At the PET-OMAD-S+D3(BJ) (machine-learned potential) level, Cu2WS4 [P-42m] (+1.5% biaxial strain in the (001) plane) shows a mean atomic volume of 20.0 Å³/atom.
According to MACE-MPA-0 (machine-learned potential), trigonal Ti2MnCN2 [P3m1, no. 156] has a mean atomic volume of 9.2 Å³/atom.
At the r²SCAN level, trigonal HfZrCN [P3m1, no. 156] (under uniaxial strain of +2.4% in the [1-100] direction) shows a mean atomic volume of 12.5 Å³/atom.
At the GGA-PBEsol level, tetragonal MgLuIn3Zn3 [P-4m2, no. 115] shows a mean atomic volume of 19.6 Å³/atom.
At the SevenNet-0 (machine-learned potential) level, trigonal Ta2NbCo9 [P-3m1, no. 164] (under 7.5 GPa) shows a mean atomic volume of 11.7 Å³/atom.
At the GGA-PBEsol level, hexagonal Ta2NbN3 [P-62m, no. 189] shows a mean atomic volume of 11.2 Å³/atom.
At the GGA-PBEsol level, AlBAs2 [I212121] (-3% uniaxial strain along [001]) shows a mean atomic volume of 17.6 Å³/atom.
At the CHGNet 0.3.0 (machine-learned potential) level, orthorhombic manganese monotelluride [Cmcm, no. 63] (+4.5% equibiaxial strain in (001)) (remark: doubtful) shows a mean atomic volume of 23.9 Å³/atom. When unstrained MnTe (P63/mmc) is measured, the volume is 25.25 Å³/atom (diffraction).
According to r²SCAN, orthorhombic NaLaHf2O6 [Imm2, no. 44] has a mean atomic volume of 13.1 Å³/atom.
According to PET-OMat-S (machine-learned potential), Hf2NbN3 [P-3m1] has a mean atomic volume of 11.5 Å³/atom.
According to PET-OMat-S (machine-learned potential), tetragonal YSc2InN4 [I-4m2, no. 119] (under uniaxial strain of +1.6% in the [110] direction) has a mean atomic volume of 12.9 Å³/atom.
At the GGA-PBEsol level, monoclinic Zn2GeSiN4 [Pc, no. 7] (under uniaxial strain of +2% in the [001] direction) shows a mean atomic volume of 10.9 Å³/atom.
According to GGA-PBE, hexagonal MnRuAs [P-62m, no. 189] has a mean atomic volume of 14.8 Å³/atom. When it is measured, the volume is 14.76 Å³/atom (diffraction).
According to r²SCAN, In6AlGaS8 [Amm2] has a mean atomic volume of 25.8 Å³/atom.
At the EAM (force field) level, tetragonal CuZr2 [I4/mmm, no. 139] (remark: doubtful: it relaxed to a cell whose proportions differ from the given one's by over 8%) shows a mean atomic volume of 18.4 Å³/atom. In the lab, it shows a volume of 19.33 Å³/atom (diffraction).
According to PET-OMat-S (machine-learned potential), hexagonal NbMoN2 [P-6m2, no. 187] has a mean atomic volume of 10.6 Å³/atom.